Crystal & Symmetry & System & Functional & Remark & Result & lab value \\
\hline
HfSeTe & P3m1 & +1.2% uniaxial strain along [11-20] & rVV10 & - & average DOS within approximately ±0.2 eV of the Fermi level 0.233 states/eV per atom; total energy per atom referenced to zero strain 0.856 meV atom⁻¹; axial stress under uniaxial loading (tensile positive) 0.836 GPa & - \\
monoclinic Zn5NiO6 & C2/m, monoclinic & +4.5% shear strain between [100] and [010] & AM05 & - & net magnetization 0.17 μ_B/atom & - \\
trigonal Zr2O & P-3m1, trigonal & - & HSE06 & - & atomic volume 15.9 Å3/atom & - \\
tetragonal TiCuGe & P4/nmm, tetragonal & - & SevenNet-l3i5 (machine-learned potential) & - & Voigt–Reuss–Hill shear modulus 51.72 GPa; Hill Young's modulus EH 137.6 GPa; C11 170.5 GPa; C12 123.3 GPa; C13 92.41 GPa; C33 264.8 GPa & - \\
monoclinic CdSn2I6 & C2/m, monoclinic & +1% uniaxial strain along [100] & r2SCAN+rVV10 & - & minimum optical phonon frequency ω_min at the Γ point (imaginary modes negative) 20.87 cm-1 & - \\
LiNCO & R-3 & - & r²SCAN & without LO-TO splitting & highest optical phonon frequency at Γ 2206 cm-1 & - \\
triclinic ordered Ta0.5Nb3.5Al0.5Ga0.5Ge & P1, triclinic & - & vdW-DF2 & - & formation energy -0.17 eV/atom & - \\
hexagonal ReIr3 & P63/mmc, hexagonal & - & HSE06 & - & computed band gap 0.00 eV & - \\
Na4H4TeS3 & P1 & - & PBEsol & doubtful & ⟨ε∞⟩ 5.609; mean long-wavelength refractive index 2.368 & - \\
Z-phase TaCrN & - & -0.75% biaxial strain in the (001) plane & MACE-MPA-0 (machine-learned potential) & without LO-TO splitting & highest optical phonon frequency at Γ 415 cm-1 & - \\
rhombohedral NiO & R-3m, rhombohedral & -1% uniaxial strain along [1-100] & rigid-ion Morse (force field) & - & atomic volume 9.1 Å3/atom & unstrained NiO (Fm-3m): volume = 9.12 Å³/atom (diffraction) \\
InGaZnO4 & R3m & - & LDA & - & computed band gap 1.36 eV & InGaZnO4 (R-3m): band gap = 3.5 eV (single crystal) \\
orthorhombic InGa2N2As & Imm2, orthorhombic & - & LDA & - & average DOS within approximately ±0.4 eV of the Fermi level 0.131 states/eV per atom & - \\
ScSe & P63/mmc & - & PBEsol & - & C13 75.71 GPa; C33 157.1 GPa; C44 80.25 GPa; Poisson's ratio (Voigt–Reuss–Hill average) 0.256; longitudinal wave velocity of the polycrystalline aggregate 5.583 km s⁻¹; transverse acoustic velocity vT in polycrystalline form 3.196 km s⁻¹ & - \\
monoclinic NaHClBr & Cm, monoclinic & +1.5% biaxial strain in the (100) plane & r2SCAN+D3(BJ) & without LO-TO splitting & highest optical phonon frequency at Γ 1182 cm-1 & - \\
trigonal ordered Hg0.25Zn0.75S0.25Te0.75 & P3m1, trigonal & +0.8% biaxial strain in the (10-10) plane & HSE06 & - & atomic volume 28.4 Å3/atom & - \\